Q: What does r2SCANh give for CaZnPH (No. 186)?
A: The calculated widest gap near the Fermi level is 1.710 eV and the calculated gap between filled and empty levels is 1.710 eV.

Task: estimate the DD-PBE0 result for a neutral O vacancy (next to 1 Cd, 1 Mg and 2 Sn) in MgCdSn4O6 (Cm) (36-atom cell).
Answer: calculated widest gap near the Fermi level 1.938 eV and calculated gap between filled and empty levels 1.938 eV

Q: What does r2SCAN meta-GGA give for LiNbO3-type lithium tantalate?
A: The calculated widest gap near the Fermi level is 4.362 eV and the calculated gap between filled and empty levels is 4.362 eV.
As measured, it has a band gap of 4.8 eV (powder, UV-vis diffuse reflectance).

Q: What does HSE06 hybrid DFT give for LaBiO3 (No. 14)?
A: The calculated widest gap near the Fermi level is 2.825 eV and the calculated gap between filled and empty levels is 2.825 eV.

Task: estimate the HSE06 hybrid DFT result for Mg substituting for In in In2Ga2PAs3 (Cmm2) (1 in 8).
Answer: calculated widest gap near the Fermi level 0.903 eV and calculated gap between filled and empty levels 0.000 eV

Task: estimate the r2SCAN0 result for an indium substitutional on lead (site 2 of 2) in Pb2TiSnO6 (No. 146) (substitution level 1/8).
Answer: calculated widest gap near the Fermi level 3.144 eV, calculated gap between filled and empty levels 0.824 eV, net spin moment of the cell 1 μB and largest spin moment on one atom 0.243 μB

Q: What does r2SCAN+D4 give for a neutral silver vacancy in Cs2AgAs (No. 63) (32-atom supercell)?
A: The calculated widest gap near the Fermi level is 0.902 eV and the calculated gap between filled and empty levels is 0.130 eV.

Task: estimate the HSE06 hybrid DFT result for a two-dimensional structure of WMo2Se6.
Answer: calculated widest gap near the Fermi level 2.075 eV and calculated gap between filled and empty levels 2.075 eV

Q: What does DFT (PBEsol) give for cesium tetrafluoroaluminate (CsAlF4) (No. 189)?
A: The calculated widest gap near the Fermi level is 7.186 eV and the calculated gap between filled and empty levels is 7.186 eV.

Task: estimate the AK13 result for a lithium substitutional on indium in chalcopyrite copper indium sulfide (25% Li-doped).
Answer: calculated widest gap near the Fermi level 1.500 eV and calculated gap between filled and empty levels 0.000 eV
When undoped CuInS2 (chalcopyrite, I-42d) is measured, the band gap is 1.53 eV (single crystal, 300 K, spectroscopic ellipsometry).

Task: estimate the r2SCANh result for a vanadium substitutional on molybdenum in powellite (calcium molybdate) (substitution level 1/8).
Answer: calculated widest gap near the Fermi level 3.733 eV, calculated gap between filled and empty levels 0.565 eV, net spin moment of the cell 1 μB and largest spin moment on one atom 0.239 μB
As measured, undoped CaMoO4 (I41/a) has a band gap of 4.76 eV (single crystal, optical absorption edge).

Q: What does RS-DDH give for RbTl2InBr4 (No. 10)?
A: The calculated widest gap near the Fermi level is 3.007 eV and the calculated gap between filled and empty levels is 3.007 eV.

Task: estimate the HSE06 hybrid DFT result for Rh substituting for Ge in LiNbO3-type ZnGeO3 (R3c) (1 in 8) (remark: doubtful).
Answer: calculated widest gap near the Fermi level 1.686 eV

Q: What does AM05 give for HfSiC2 (No. 26)?
A: The calculated widest gap near the Fermi level is 0.243 eV and the calculated gap between filled and empty levels is 0.243 eV.

Q: What does optB88-vdW give for a lanthanum substitutional on tantalum in rhombohedral double perovskite Ba2BiTaO6 (substitution level 1/4) (remark: doubtful: the moment doesn't fit the electron count, so bands are partly filled on this k-mesh)?
A: The calculated widest gap near the Fermi level is 1.918 eV and the calculated gap between filled and empty levels is 0.000 eV.
As measured, Ba2BiTaO6 (R-3) has a band gap of 3.2 eV (film, 40 nm, optical absorption).

Task: estimate the PBE0 result for a nickel substitutional on magnesium in rock-salt magnesium oxide (substitution level 1/27).
Answer: calculated widest gap near the Fermi level 6.336 eV, calculated gap between filled and empty levels 6.336 eV, net spin moment of the cell 2 μB and largest spin moment on one atom 1.700 μB
When undoped MgO (Fm-3m) is measured, the band gap is 8.0 eV (probably optical gap).